Compound	Space group	System	Method	Theoretical band gap [eV]	measured
Na2W2O7 (sodium ditungstate)	Cmce	-	RPBE	3.89	-
LiInS2	Pna21	on the r2SCAN structure	DD-r2SCANH with spin-orbit coupling	4.04	band gap = 3.56 eV (295 K, optical transmittance)
Ba2YGaTe5	Cmc21	on the r2SCAN+rVV10 structure	PBE0	1.70	band gap = 1.08 eV (powder, diffuse reflectance)
Y3Sc2Al3O12 garnet	-	single point on the r2SCAN geometry	r2SCAN0	7.23	band gap = 6.0 eV (garnet, 298 K)
Ba3Sr2Ti5O15	C2/m	-	GGA-PBE	1.80	Ba0.6Sr0.4TiO3 (alloy, Pm-3m): optical gap = 3.1 eV (ceramic, UV-vis absorption)
rock-salt SmS	Fm-3m	4f electrons in the valence	B3LYP	0.57	band gap = 0.2 eV
brownmillerite-type Sr2Co2O5	Ima2	-	PBE0	3.45	-
layered lithium cobalt oxide	R-3m	geometry optimized at the r²SCAN+U level	DD-RSH-CAM	6.55	-